DFT results

VFe4AlSi2 (space group R-3m, #166) was studied in HSE06 (remark: without LO-TO splitting), where its highest Γ-point phonon frequency equals 407 cm-1.
CdIn2PbO6 (space group R-3, #148) was studied in PBEsol (remark: without LO-TO splitting), where its highest Γ-point phonon frequency equals 570 cm-1.
Within PET-OMAD-S (machine-learned potential), CsLiS (space group R-3m, #166) (remark: without LO-TO splitting) is found to have a highest Γ-point phonon frequency of 446 cm-1.
Sc2Co3Pt (space group R-3m, #166) was studied in PBEsol (remark: without LO-TO splitting), where its highest Γ-point phonon frequency equals 318 cm-1.
chalcopyrite CdSnAs2 (-0.5% biaxial strain parallel to (100)) was studied in r2SCAN (remark: without LO-TO splitting), where its highest Γ-point phonon frequency equals 228 cm-1.
Within r²SCAN+D4, zinc-blende AlAs (space group F-43m) (+2% biaxial strain in the (111) plane) (remark: without LO-TO splitting) is found to have a highest Γ-point phonon frequency of 355 cm-1. Measurements on unstrained AlAs (zinc blende, F-43m) find a highest zone-centre phonon of 363 cm⁻¹ (Raman).
Within PET-OMat-S (machine-learned potential), TaPt2Ni (space group I-4m2) (remark: without LO-TO splitting) is found to have a highest Γ-point phonon frequency of 187 cm-1.
Within PBEsol, Mg2RuPtCu4 (space group I4/mmm) (remark: without LO-TO splitting) is found to have a highest Γ-point phonon frequency of 337 cm-1.
BAlAs2 (space group Pmm2, #25) (+3% biaxial strain parallel to (001), zero out-of-plane strain) was studied in HSE06 (remark: without LO-TO splitting), where its highest Γ-point phonon frequency equals 611 cm-1.
FrRb2Ag3P2 (space group R-3m, #166) was studied in PBEsol (remark: without LO-TO splitting), where its highest Γ-point phonon frequency equals 311 cm-1.
Hf2TiN2 (space group R-3m, #166) (strained +1.12% in shear between [0001] and [1-100]) was studied in PET-OMAD-S (machine-learned potential) (remark: without LO-TO splitting), where its highest Γ-point phonon frequency equals 570 cm-1.
Within SevenNet-0+D3(BJ) (machine-learned potential), K2La2SSe3 (space group P3m1, #156) (remark: without LO-TO splitting) is found to have a highest Γ-point phonon frequency of 225 cm-1.
Within EAM (force field), Pt3Pd (space group Pm-3m, #221) (remark: without LO-TO splitting) is found to have a highest Γ-point phonon frequency of 182 cm-1.
MoGaSb (space group I4mm) was studied in PET-OMAD-S (machine-learned potential) (remark: without LO-TO splitting), where its highest Γ-point phonon frequency equals 235 cm-1.
Within MACE-MPA-0 (machine-learned potential), Cd2Mg2SSe3 (space group P3m1) (remark: without LO-TO splitting) is found to have a highest Γ-point phonon frequency of 335 cm-1.
Within r2SCAN, Cu3As (space group Pm-3m, #221) (remark: without LO-TO splitting) is found to have a highest Γ-point phonon frequency of 337 cm-1.
Within r2SCAN, Ba2HfS2Se2 (space group I4/mmm, #139) (+1.2% biaxial strain parallel to (001)) (remark: without LO-TO splitting) is found to have a highest Γ-point phonon frequency of 318 cm-1.
CdMgZn2Te4 (space group I-4, #82) was studied in PBEsol (remark: without LO-TO splitting), where its highest Γ-point phonon frequency equals 247 cm-1.
HfIrSi2 (space group Pmn2_1, #31) was studied in PET-OMat-S (machine-learned potential) (remark: without LO-TO splitting), where its highest Γ-point phonon frequency equals 371 cm-1.
Within r2SCAN, RbIBr2 (space group P6_3/mmc, #194) (remark: without LO-TO splitting) is found to have a highest Γ-point phonon frequency of 203 cm-1.
MgYZn2In (space group I-4m2, #119) was studied in HSE06 (remark: without LO-TO splitting), where its highest Γ-point phonon frequency equals 255 cm-1.
Within SevenNet-0 (machine-learned potential), In2Ga2AsP3 (space group R3m) (at 2 GPa) (remark: without LO-TO splitting) is found to have a highest Γ-point phonon frequency of 423 cm-1.
Within r2SCAN, Ga2Al2N3As (space group Cmm2, #35) (remark: without LO-TO splitting) is found to have a highest Γ-point phonon frequency of 587 cm-1.
Re3Si4 (space group I4/mmm, #139) (at 8 GPa) was studied in PET-MAD-S 1.6 (machine-learned potential) (remark: without LO-TO splitting), where its highest Γ-point phonon frequency equals 442 cm-1.